Compound  Space group  System  Functional  Remark  Result  lab value
IrCu2Al3  Cmmm  -  r2SCAN  -  volume per atom 13.1 Å^3/atom  -
anatase TiO<sub>2</sub>  -  biaxial ε<sub>∥</sub> = -2%, (001) plane  r2SCAN+D3(BJ)  -  calculated bandgap energy 2.75 eV  unstrained TiO2 (anatase, I41/amd): band gap 3.18 eV
Hg1 Ti3  Pm-3m  -  LDA  -  softest optical mode frequency at q = 0 (negative if unstable) 145.9 1/cm  -
TlBiTe2  R-3m  -  SevenNet-l3i5 (machine-learned potential)  -  volume per atom 36.3 Å^3/atom  -
Te2 V1  -  sheet  PBE  -  maximum local spin moment 0.908 μ_B  -
Co3 Ni2 Si10  R-3m  biaxial ε<sub>∥</sub> = -4.5%, (11-20) plane  LDA  -  density of electronic states g(E) within roughly 0.4 eV on either side of the Fermi level 0.211 states/eV per atom; half-trace of the in-plane stress tensor (compression negative) -20.41 GPa  -
Al1 In2 N4 Y1  P2/m  -  LDA  -  ρ 7.059 g cm⁻³; average nearest-neighbor distance 2.191 Å; lattice parameter a 5.520 Å; b-axis lattice constant 3.261 Å; cell parameter along the c axis 5.564 Å; ∠(a, c) of the conventional cell 109.4 deg  -
Fe2 Mn1 Ni3  Pmma  -  LDA  -  density of electronic states g(E) within roughly 0.4 eV on either side of the Fermi level 0.953 states/eV per atom; spin polarization near E<sub>F</sub> -28.75 %; maximum local spin moment 3.225 μ_B  -
MgCd2ZnO4  Cm  -  PBEsol  -  volume per atom 13.9 Å^3/atom  -
Ti2Pt2SiGe  P-4m2  -3.6% uniaxial strain along [100]  PBEsol  -  cell parameter along the c axis 6.016 Å; ρ 9.698 g cm⁻³; average nearest-neighbor distance 2.516 Å; distance from platinum to the closest atom in its first coordination shell 2.497 Å; longest Pt bond length in the first coordination shell 2.576 Å; average Poisson strain 1.251 %  -
As1 Sb1 Se1 Te2  -  sheet  PBEsol  -  electron affinity 4.27 eV  -
ordered Na<sub>0.25</sub>Rb<sub>0.75</sub>H  Pmmm  uniaxial strain ∥ [010]: -1%  PBE  doubtful  directionally averaged hole effective mass (harmonic mean) 0.847 m_e  -
ordered Zn<sub>0.5</sub>Hg<sub>0.5</sub>S  P-4m2  at the lattice parameters of CdHgS<sub>2</sub>  HSE06@PBE  -  calculated minimum direct band gap 1.231 eV  -
zinc-blende InN  -  +2% strain along [111], no Poisson relaxation  PBE  -  elastic strain energy 4.060 meV atom⁻¹; longitudinal stress in uniaxial tension (+) or compression (−) 4.455 GPa  -
ordered Ge<sub>0.25</sub>Si<sub>0.75</sub>O<sub>2</sub>  C2/m  biaxial ε<sub>∥</sub> = +1%, (100) plane  PBEsol  -  calculated bandgap energy 3.66 eV  -
LiCo6P4  P-6m2  -3% biaxial strain in the (11-20) plane  PBE  -  density of electronic states g(E) within roughly 0.4 eV on either side of the Fermi level 0.577 states/eV per atom; half-trace of the in-plane stress tensor (compression negative) -12.01 GPa  -
Ge3Si3N8  Pm  -3% biaxial strain in the (001) plane  PBE  -  elastic strain energy 27.96 meV atom⁻¹; half-trace of the in-plane stress tensor (compression negative) -12.60 GPa  -
CoB  Pnma  +1.6% biaxial strain in the (001) plane  LDA  -  lattice parameter a 5.118 Å; b-axis lattice constant 3.080 Å; cell parameter along the c axis 3.806 Å; ρ 7.720 g cm⁻³; average nearest-neighbor distance 1.944 Å; distance from boron to the closest atom in its first coordination shell 1.845 Å  CoB (Pnma): a = 5.243, b = 3.037, c = 3.948 Å (diffraction, on the paper's own axes); unstrained CoB (orthorhombic, Pnma): density 7.25 g/cm³
Mo1 Nb1 S4  P-6m2  -  PBE+D3(BJ)  -  softest optical mode frequency at q = 0 (negative if unstable) 29.86 1/cm  -
HfZr3C2N2  Cm  -3% biaxial strain in the (001) plane  LDA  -  lattice parameter a 10.40 Å; b-axis lattice constant 3.136 Å; cell parameter along the c axis 5.695 Å; ρ 9.165 g cm⁻³; average nearest-neighbor distance 2.223 Å; distance from carbon to the closest atom in its first coordination shell 2.211 Å  -
InGaSe2  -  sheet  PBEsol  doubtful  ionization potential 5.83 eV  -
Cd5OSe4  I4/mmm  -  PBEsol  -  volume per atom 20.9 Å^3/atom  -
Al1 Cu1 Mo1  Imma  at a pressure of 12 GPa  PBE  -  density of electronic states g(E) within roughly 0.2 eV on either side of the Fermi level 0.720 states/eV per atom  -
Mg2Cd2HgS5  R3m  -  HSE06  -  calculated bandgap energy 1.95 eV  -